DFT results

At the RPBE level, monoclinic Cu$_{2}$InSe$_{3}$ (space group Cc) (remark: −0.11 eV on another face) shows a ΔE_H (RPBE) of -0.50 eV.
According to r2SCAN meta-GGA, trirutile zinc antimonate (remark: no self-trapped carrier was found) has a self-trapping energy of the electron polaron of 0.00 eV and an electron self-trapping energy at a metal or metalloid site of 0.00 eV.
At the HSE06 hybrid DFT level, Gd12Nb3PO28 (space group C2/m) shows a calculated E$_{g}$ of 4.17 eV.
At the r2SCAN+rVV10 level, AgCuInGaTe4 (space group I-4) shows a ΔE$_{f}$ of -0.32 eV per atom.
At the r2SCAN meta-GGA level, tetragonal ScMgAl$_{2}$ (space group P4/mmm) shows a volume per atom of 18.6 Å³/atom.
According to r2SCAN+rVV10, the monoclinic Ge$_{5}$TeSe$_{4}$(201) surface (space group C2/m) (remark: perhaps lowered by a distortion) has a γ$_{surf}$ of 0.33 J/m².
According to the study of doping limits (r2SCAN, against HSE06's band edges), Ba2SrSc2O6 (space group I4/mmm) has an n-type doping limit (E$_{CBM}$ − E$_{F}$) of -0.02 eV and a p-type doping limit above the VBM of 0.29 eV.
According to r2SCAN+rVV10, the orthorhombic Y$_{2}$AsO(001) surface (space group Pmmn) has a γ$_{surf}$ of 1.05 J/m².
At the r2SCAN+U level, orthorhombic La$_{2}$NiO$_{4}$ (space group Cmce) shows a volume per atom of 13.7 Å³/atom. In experiments on La2NiO4 (Cmce), the volume is 13.47 Å³/atom (diffraction).
At the band alignment in G0W0 (on r2SCAN's bands) level, the rhombohedral InSiTe$_{3}$(0001) surface (space group R-3) shows an E$_{vac}$ − E$_{VBM}$ at the G0W0 level of 6.17 eV and an E$_{vac}$ − E$_{CBM}$ (G0W0, most stable face) of 4.74 eV.
At the r2SCAN meta-GGA level, the monoclinic ScSbO$_{4}$(11-1) surface (space group P2/c) shows a γ$_{surf}$ of 1.21 J/m².
According to r2SCAN meta-GGA, Ti$_{2}$PbC MAX phase has a ΔE$_{f}$ of -0.68 eV per atom.
At the r2SCANh level, monoclinic Ag$_{8}$Cd$_{4}$Si$_{4}$TeS$_{15}$ (space group Cm) shows a volume per atom of 22.7 Å³/atom.
According to r2SCAN meta-GGA, orthorhombic Tm$_{2}$Cu$_{2}$Pb (space group Cmmm) has a ΔE$_{f}$ of -0.45 eV per atom.
At the r2SCAN+D4 level, the (210) surface of La3AlC3 (space group Pmma) shows a γ$_{surf}$ of 0.88 J/m².
According to r2SCAN meta-GGA, monoclinic La$_{2}$(CN$_{2}$)$_{3}$ (space group C2/c) has a volume per atom of 13.6 Å³/atom.
At the r2SCAN meta-GGA level, the (10-12) surface of CaAl2Si2 (space group P-3m1) shows a work function φ of 3.19 eV.
At the r2SCAN meta-GGA level, PdPt15Si24 (space group P3m1) shows a crystal density of 9.68 g/cc, a formation energy with respect to competing phases of 27 meV atom⁻¹, an atomization energy per atom of 5.55 eV per atom and an electronic DOS g(E$_{F}$) of 0.24 per eV per atom.
According to r2SCAN meta-GGA, monoclinic ErTl3Se3 (space group P2_1/m) has a crystal density of 7.49 g/cc and a formation energy with respect to competing phases of -4 meV atom⁻¹.
According to HSE06 hybrid DFT, In2O(PO4) (space group P-1) has a calculated E$_{g}$ of 3.44 eV.
At the HSE06 with spin-orbit coupling level, orthorhombic ZrSbSe (space group Immm) shows a spin–orbit lowering of the HSE06 gap E$_{g}$ of 0.00 eV.
According to DD-r2SCANH with spin-orbit coupling, RbPbI3 (space group Pnma) has an offset of the lowest direct gap above the band gap computed with DD-r²SCANH of 0.06 eV.
According to r2SCAN meta-GGA, hexagonal calcium monophosphide (space group P-62m) has a crystal density of 2.45 g/cc, a formation energy with respect to competing phases of -35 meV atom⁻¹ and an atomization energy per atom of 4.03 eV per atom.
According to r2SCAN meta-GGA, GdNi5 (space group P6/mmm) has a ΔE$_{f}$ of -0.27 eV per atom. Experimentally, it has a formation enthalpy of -165 kJ/mol (powder, direct synthesis calorimetry).